Computed values

silver indium telluride (AgInTe2) (C2, monoclinic); optB88-vdW; volume: 35.7 Å³ per atom; vs measured: AgInTe2 (I-42d): volume 33.02 Å³/atom (diffraction)
Ca2RhAuN (P4/mmm); DFT (PBEsol); volume: 18.4 Å³ per atom
Ru-Rh-Al compound RuRh3Al4 (P4/mmm, tetragonal); PET-OMAD-S (machine-learned potential); lowest zone-center optical phonon frequency (negative if imaginary): 95.17 cm⁻¹
Zn-Ag-Zr-Bi compound ZnAg3Zr4Bi4 (I4mm, tetragonal), with the lattice vectors of Mg3ZnZr4Bi4; DFT-LDA; near-Fermi-level density of states (DOS, window half-width ≈ 0.4 eV): 0.801 states/eV per atom
Ga5N4Sb (Cm); MACE-MPA-0 (machine-learned potential) (remark: without LO-TO splitting); highest-frequency Γ mode without LO–TO splitting: 488 cm⁻¹
ordered Mg0.5Cd0.5S0.75Te0.25 (Cmmm, orthorhombic); DFT (PBEsol); θ_D from elastic constants: 328.3 K
ordered AlP0.5As0.25Sb0.25 (R3m, rhombohedral); DFT (PBEsol); formation energy: -0.37 eV atom⁻¹
lanthanum aluminum tantalum oxide (LaAlTa2O8) (Cmmm, orthorhombic); hybrid DFT (HSE06); computed energy band gap: 4.30 eV
NaHgI3 (C2/m); r2SCAN+SOC; volume: 40.5 Å³ per atom
hafnium tin oxide (HfSnO4) (P21/m, monoclinic); hybrid DFT (HSE06); computed minimum direct band gap: 4.467 eV
Pb6Se3TeS2 (C2/m, monoclinic); DFT (PBEsol); volume: 28.3 Å³ per atom
Ca-Sn-Al-Zn compound Ca4Sn6AlZn (P1, triclinic); hybrid DFT (HSE06); computed energy band gap: 0.00 eV
CaLaLiS3 (C2/m); r2SCAN+rVV10; harmonic mean of the directional hole effective masses: 1.482 m_0
W-Rh-Pt compound W3Rh2Pt (P3m1, trigonal); SevenNet-l3i5 (machine-learned potential) (remark: doubtful: the cell is unstable against strain in DFT); incompressibility: 269 GPa
ordered ZnSe0.8Te0.2 (R3m, rhombohedral); vdW-DF-cx; harmonic mean of the directional hole effective masses: 0.255 m_0
hcp Co (P63/mmc), +4.5% shear strain between [1-100] and [0001]; PBEsol+SOC; magnetic moment per atom: 1.57 μ_B/atom; vs measured: unstrained Co (hcp, P63/mmc): saturation moment per atom 1.715 μB (0 K)
Hf-Cr-Rh compound Hf2CrRh (P4/mmm, tetragonal); PET-OMat-S (machine-learned potential); volume: 17.0 Å³ per atom
BaAg2SiS3Se (P1, triclinic); DFT (PBEsol); incompressibility: 46 GPa
titanium molybdenum tantalum silicide (TiMo2TaSi4) (Pmm2, orthorhombic); DFT-LDA; near-Fermi-level density of states (DOS, window half-width ≈ 0.2 eV): 0.465 states/eV per atom
hafnium tantalum vanadium nitride (HfTa2V3N6) (P-6m2, hexagonal); r2SCAN+SOC; formation energy: -1.26 eV atom⁻¹
CsCN (Pmmn, orthorhombic); DFT-LDA (remark: doubtful); electron effective mass: 0.91 m_0
La-Hf-Ir compound LaHfIr2 (P4/mmm, tetragonal); DFT-LDA; lowest zone-center optical phonon frequency (negative if imaginary): 71.66 cm⁻¹
Na2ScSbSe4 (P2/m, monoclinic); DFT (PBEsol) (remark: without LO-TO splitting); highest-frequency Γ mode without LO–TO splitting: 249 cm⁻¹
Sc2PBi (P63/mmc, hexagonal), +1% biaxial strain parallel to (11-20); DFT (PBEsol); lowest zone-center optical phonon frequency (negative if imaginary): 47.60 cm⁻¹